{"formula": "trigonal SiBiTe3", "sg": "P-31m, No. 162", "case": "two-dimensional structure, N = 2 layers", "expt.": "bulk SiBiTe3 (R-3): band gap = 0.25 eV (infrared absorption edge)", "xc": "r2SCAN+rVV10", "theoretical energy gap [eV]": 1.41}
{"formula": "orthorhombic TiTaPt2Al4", "sg": "Pmm2, No. 25", "case": "neutral missing Al atom (site 3 of 4), 32-atom simulation cell", "xc": "r²SCAN", "density of states within about 0.4 eV of the Fermi energy [states/eV per atom]": 0.674}
{"formula": "tetragonal Ti5Si4", "sg": "P41212, No. 92", "case": "Ge replacing Si (site 2 of 2), substitution level 1/16", "xc": "r²SCAN", "density of states within about 0.4 eV of the Fermi energy [states/eV per atom]": 0.596}
{"formula": "Zr6Mn7", "sg": "R-3m", "case": "(10-11) surface, 4.2 Å film", "xc": "HSE", "workfunction [eV]": 3.32}
{"formula": "triclinic PdAg2GaF6", "sg": "P-1, No. 2", "xc": "r²SCAN", "density of states within about 0.2 eV of the Fermi energy [states/eV per atom]": 0.474}
{"formula": "tetragonal Pd9CuZn2", "sg": "P4/mmm, No. 123", "case": "Ga replacing Zn, substitution level 1/8", "xc": "r²SCAN", "substitution energy E_sub [eV]": -0.48}
{"formula": "tetragonal Mn3Fe3Ni4", "sg": "P4/mmm, No. 123", "case": "(110) facet, 3.5 Å thick film", "xc": "GGA-PBEsol", "density of states within about 0.2 eV of the Fermi energy [states/eV per atom]": 0.963, "spin polarisation near the Fermi level [%]": -43.40, "maximum site-projected spin moment [Bohr magnetons]": 3.709}
{"formula": "pyrite-type GeN2", "sg": "Pa-3", "xc": "HISS", "theoretical smallest valence-to-conduction band gap at the same k-point [eV]": 5.321}